SevenNet-l3i5 (machine-learned potential) predicts that TlCuAl2O4 (P-6m2) has a bulk elastic modulus of 144 GPa.
SevenNet-0 (machine-learned potential) gives Fe3Co4PtPd4 (Pmm2) a bulk elastic modulus of 137 GPa.
SevenNet-0 (machine-learned potential) gives Mg2STe (P3m1) a bulk elastic modulus of 42 GPa.
MACE-MPA-0 (machine-learned potential) gives β-Sn3N4 a bulk elastic modulus of 128 GPa. Experimentally, Sn3N4 (γ, spinel, Fd-3m) has a bulk modulus of 149 GPa (equation of state).
PET-OMat-S (machine-learned potential) gives BiFeTa2O8 (Cm) a bulk elastic modulus of 165 GPa.
SCAN predicts that cubic perovskite CsPbCl3 has a bulk elastic modulus of 27 GPa. Experiment gives it a bulk modulus of 20.5 GPa (cubic perovskite, single crystal, 323 K, adiabatic, Hill average from single-crystal elastic constants, ultrasonic pulse).
PET-OMat-S (machine-learned potential) predicts that TlGaBi2 (P3m1) has a bulk elastic modulus of 30 GPa.
MACE-MPA-0 (machine-learned potential) predicts that Au2MgInSn (P-6m2) has a bulk elastic modulus of 60 GPa.
MACE-MPA-0 (machine-learned potential) predicts that AlB2-type ThNi2 has a bulk elastic modulus of 109 GPa.
MEAM (force field) gives 3C-SiC (F-43m) a bulk elastic modulus of 230 GPa. In experiments on it, the bulk modulus is 225 GPa (β (3C), 298 K, from elastic constants).
DFT-PBE predicts that NbRuMo2 (Fm-3m) has a bulk elastic modulus of 244 GPa.
PET-OMat-S (machine-learned potential) gives Nb3Ir3SnGeSi2 (Pm) a bulk elastic modulus of 171 GPa.
Stillinger-Weber (force field) gives Zn5S2SeTe2 (C222) a bulk elastic modulus of 82 GPa.
MACE-MPA-0 (machine-learned potential) predicts that FeMo (Pm-3m) has a bulk elastic modulus of 195 GPa.
DFT-PBE gives NbP (I41md) a bulk elastic modulus of 188 GPa. In experiments on it, the bulk modulus is 207 GPa (synchrotron XRD in a diamond anvil cell).
DFT-r2SCAN predicts that SnPbSi6 (R3m) has a bulk elastic modulus of 74 GPa.